DFT results

Within PBE+D3, Cu₆Sn₅ [C2/c, #15] is found to have an atomic volume of 17.5 Å³ per atom. Experiment gives it a volume of 17.78 Å³/atom (diffraction). Within AM05, D022 VNi₃ [I4/mmm, #139] is found to have an atomic volume of 10.7 Å³ per atom. When VNi3 (I4/mmm) is measured, the volume is 11.31 Å³/atom (diffraction). half-Heusler GdPdBi was studied in revPBE+D3, where its atomic volume equals 24.4 Å³ per atom. beta-GeS₂ [P2₁/c, #14] was studied in optB88-vdW, where its atomic volume equals 26.1 Å³ per atom. In the lab, it shows a volume of 25.78 Å³/atom (diffraction). Within optB86b-vdW, Zr₂Ag [I4/mmm, #139] is found to have an atomic volume of 20.9 Å³ per atom. When Zr2Ag (I4/mmm) is measured, the volume is 21.08 Å³/atom (diffraction). Within revTPSS, Na₅Al₃F₁₄ [P4/mnc, #128] is found to have an atomic volume of 11.9 Å³ per atom. Experimentally, it has a volume of 11.63 Å³/atom (diffraction). RbAg₂SbS₄ [P3₂21, #154] was studied in optB88-vdW, where its atomic volume equals 26.9 Å³ per atom. When it is measured, the volume is 26.49 Å³/atom (diffraction). Ag2Nb(S2)(P2S6) [Pnma] was studied in r²SCAN+rVV10, where its atomic volume equals 21.0 Å³ per atom. When it is measured, the volume is 20.92 Å³/atom (diffraction). Within optB88-vdW, ZnCo2O4 [Fd-3m] is found to have an atomic volume of 9.6 Å³ per atom. Within AM05, MgIn2S4 [Imma] is found to have an atomic volume of 22.1 Å³ per atom. Measurements on MgIn2S4 (Fd-3m) find a volume of 21.80 Å³/atom (diffraction). filled skutterudite EuOs₄Sb₁₂ was studied in DFT (LDA), where its atomic volume equals 23.3 Å³ per atom. Within HSE06+D3, otavite (CdCO3) [R-3c] is found to have an atomic volume of 11.4 Å³ per atom. When it is measured, the volume is 11.39 Å³/atom (diffraction).